sillimanite (Al2SiO5) [Pnma]; DFT-PBE; theoretical minimum vertical band gap: 5.387 eV; vs measured: band gap = 9.1 eV (single crystal, XPS valence edge plus core-level electron energy loss onset)
PtPdGe2 [Pmc21], +3% uniaxial strain along [001]; DFT-PBEsol; a-axis lattice constant: 3.583 Å; unit cell dimension b: 6.100 Å; c: 5.900 Å; ρ: 11.51 g/cm³; average distance from each atom to its closest neighbor: 2.502 Å; minimum first-shell coordination distance d_min of Pt: 2.489 Å
In2Al3As3Sb2 [R3m]; SCAN; theoretical energy gap: 0.00 eV
Zn2Mg2S3Se [Amm2], -2% biaxial strain in the (100) plane; DFT-PBE; distance from sulfur to the furthest atom in its first coordination sphere: 2.462 Å; strain component in the direction normal to (100): 1.656 %
germanium diiodide, two-dimensional crystal; PET-MAD-S 1.6 (machine-learned potential); lowest Γ-point phonon frequency excluding acoustic modes (imaginary reported as negative): 59.14 cm-1
Cd2GeSiO6 [R3], +2.4% uniaxial strain along [0001]; r2SCAN+rVV10; atomic volume: 10.9 A^3/atom
tungsten mononitride [P63/mmc]; DFT (r2SCAN); density of states N(E) averaged over approximately E_F ± 0.2 eV: 0.394 states/eV per atom; Fermi velocity averaged over the Fermi surface: 8.171 10⁵ m/s
VWZr2O8 [Cmmm]; DFT (r2SCAN); atomic volume: 12.0 A^3/atom